DFT results

crystal  symmetry  case  functional  remark  result  lab value
In₄Sb₃As  P4̄3m  neutral In vacancy (V_In), 32-atom cell, from the pure elements  PBE  -  formation energy 2.5 eV  -
CsCNS  Pnma  -  PBE  -  volume 29 Å³ per atom  volume 26.31 Å³/atom (diffraction)
Fe2Ni3  C2/m  -  PBE  -  formation energy 0.0 eV per atom  -
CdHg₄ZnSe₆  Cm  (0 1 0) face, 19.2 Å film  PBEsol  -  mean distance to the nearest neighbour 2.549 Å; distance between the film's outermost nuclei 17.61 Å; shortest distance between two atoms 2.419 Å  -
Zn₃S₂Se  Cm  under +1.2% of biaxial strain in the (11-20) plane ({110} on the underlying cubic axes)  PBE  -  lattice constant a 6.869 Å; lattice constant b 3.878 Å; lattice constant c 9.722 Å  -
MgTaNbO₆  P4₂nm  (1 0 0) face, 9.5 Å film  HSE06@PBE  -  electron affinity 4.3 eV  -
FeCoB₂  -  film, in (010) orientation,, about 8 Å thick (on the ordered crystal's own axes)  RPBE  -  net magnetic moment 0.4 μB per atom  -
CaFCl  P6₃/mmc  (112̄0) face, 9.8 Å film  HSE06@PBE  -  calculated band gap 6.4 eV  -
WMoN2  Pmm2  -  vdW-DF-cx  -  density of states within about 0.4 eV of the Fermi level 0.533 states/eV per atom  -
ZrTa₂Ga₉  C2/m  -  PBEsol  -  volume 16 Å³ per atom  -
rock salt NaI  -  (1 1 0) face, 11.3 Å film  PBEsol  -  electron affinity 2.4 eV  NaI (Fm-3m): electron affinity 1.5 eV
InBP2  P3m1  neutral B-on-P antisite (3-fold site), 36-atom cell, from the pure elements  PBEsol  -  formation energy 1.5 eV  -
TiMo  Cmmm  (0 1 0) face, 9.3 Å film  EAM (force field)  -  surface energy 1.8 J/m²  -
CaCu5-type YNi₅  -  -  PBE  -  volume 14 Å³ per atom  volume 13.58 Å³/atom (diffraction)
tetrataenite (NiFe)  -  -  PBEsol  -  volume 11 Å³ per atom  volume 11.49 Å³/atom (diffraction)
TiNbRu₂  P4/mmm  -  PBEsol  -  lowest optical phonon at the zone centre (negative if imaginary) 143.5 cm⁻¹  -
TiIrSi2  P21/m  (010) surface, 8.0 Å film  PBE  doubtful: it includes the strain energy of another functional's geometry  surface energy 1.2 J/m²  -
cristobalite-type GeO₂  P4₁2₁2  (0 0 1) face, 5.4 Å film  PBEsol  -  calculated band gap 2.0 eV  bulk GeO2 (rutile, P42/mnm): band gap 4.68 eV (10 K, optical absorption)
Fe₄CoPt₅  P4/mmm  -  PBEsol  -  density of states within about 0.2 eV of the Fermi level 0.744 states/eV per atom; spin polarisation near the Fermi level -42.46 %; largest spin moment on one atom 2.876 μB  -
NiCu₂  Fm3̄m  (1 1 0) face, 7.5 Å film  r2SCAN  -  work function 4.8 eV  -
TiCuAl₄  Cmmm  neutral Ti-on-Al antisite (Ti_Al) (site 5 of 5), 24-atom cell  PBE  -  density of states within about 0.4 eV of the Fermi level 0.521 states/eV per atom  -
ZrTiCu₂  P4/mmm  (1 1 0) face, 6.7 Å film  MACE-MPA-0 (machine-learned potential)  -  surface energy 1.5 J/m²  -
YScAlN₃  C2/m  (1 0 0) face, 9.6 Å film  LDA  doubtful: it includes the strain energy of another functional's geometry  surface energy 2.5 J/m²  -
Zr₃Ga₂  P4/mbm  -  PBE  doubtful: it includes the strain energy of another functional's geometry  formation energy -0.5 eV per atom  -